Calculated properties

We ran PET-MAD-S 1.6+D3(BJ) (machine-learned potential) on GaInP<sub>2</sub> in P-4m2 (on the lattice of InGaAs2) and found that its bulk elastic modulus is 46 GPa.
We ran DFT (PBE) on silver and found that its bulk elastic modulus is 92 GPa. Measurements on it find a bulk modulus of 104 GPa (fcc, 293 K, adiabatic).
When TiSiO4 in F-43m is calculated with DFT (PBEsol), the bulk elastic modulus is 117 GPa.
When Zn<sub>2</sub>HgCd<sub>3</sub>S<sub>6</sub> in Cm is calculated with Stillinger-Weber (force field), the bulk elastic modulus is 68 GPa.
When ReMoO6 in P4/mmm is calculated with PET-OMat-S (machine-learned potential), the bulk elastic modulus is 213 GPa.
We ran PET-OMat-S (machine-learned potential) on wurtzite AlSb in P63mc and found that its bulk elastic modulus is 47 GPa. In the lab, AlSb (F-43m) shows a bulk modulus of 58.17 GPa.
When Ba2SnZrO6 in P4/mmm is calculated with PBEsol+U, the bulk elastic modulus is 158 GPa.
When ZrRuSr<sub>2</sub>O<sub>6</sub> in P4/mmm is calculated with MACE-MPA-0 (machine-learned potential), the bulk elastic modulus is 156 GPa.
When HgZn4S5 in R3m is calculated with Stillinger-Weber (force field), the bulk elastic modulus is 80 GPa.
When ZnCdO<sub>2</sub> in P3m1 is calculated with DFT-LDA, the bulk elastic modulus is 130 GPa.
We ran PET-OMat-S (machine-learned potential) on Ir<sub>3</sub>Ti<sub>3</sub>GeSi<sub>2</sub> in P-62m and found that its bulk elastic modulus is 200 GPa.
When Ga<sub>2</sub>SeS in P3m1 is calculated with MACE-MPA-0+D3(BJ) (machine-learned potential), the bulk elastic modulus is 36 GPa.
When Al<sub>2</sub>Ga<sub>2</sub>Ca in Imm2 is calculated with MACE-MPA-0 (machine-learned potential), the bulk elastic modulus is 48 GPa.
We ran PET-OMat-S (machine-learned potential) on Cu<sub>2</sub>LaSi in R-3m and found that its bulk elastic modulus is 85 GPa.
We ran DFT (PBE) on yttrium bismuthide in Fm-3m (on the lattice of YSb) and found that its bulk elastic modulus is 71 GPa.
When NiCoW<sub>4</sub> in R-3m is calculated with EAM (force field) (remark: doubtful: it relaxed to a cell whose proportions differ from the given one's by over 8%), the bulk elastic modulus is 203 GPa.
When Zn<sub>3</sub>SeTe<sub>2</sub> in C222<sub>1</sub> is calculated with MACE-MPA-0 (machine-learned potential), the bulk elastic modulus is 48 GPa.
We ran r2SCAN meta-GGA on Ni3Au in Pm-3m and found that its bulk elastic modulus is 199 GPa.
We ran r2SCAN meta-GGA on tin monosulfide in Fm-3m (on the lattice of SnSe) and found that its bulk elastic modulus is 36 GPa. Measurements on unstrained SnS (Pnma) find a bulk modulus of 38.68 GPa (polycrystal, 97% dense, ultrasonic speeds).
When yttrium nitride in P6<sub>3</sub>/mmc (started as P63/mmc) is calculated with DFT (PBE), the bulk elastic modulus is 129 GPa.
We ran SevenNet-0 (machine-learned potential) on LiAu6Cd in P4/mmm and found that its bulk elastic modulus is 104 GPa.
We ran PET-MAD-S 1.6+D3(BJ) (machine-learned potential) on Zn<sub>2</sub>STe in P3m1 and found that its bulk elastic modulus is 61 GPa.
When In8PAs7 in R3 is calculated with PET-OMat-S+D3(BJ) (machine-learned potential), the bulk elastic modulus is 55 GPa.
When HfGeO4 in Pmn21 is calculated with MACE-MPA-0 (machine-learned potential), the bulk elastic modulus is 119 GPa. As measured, HfGeO4 (I41/a) has a bulk modulus of 242 GPa (high-pressure angle-dispersive powder X-ray diffraction).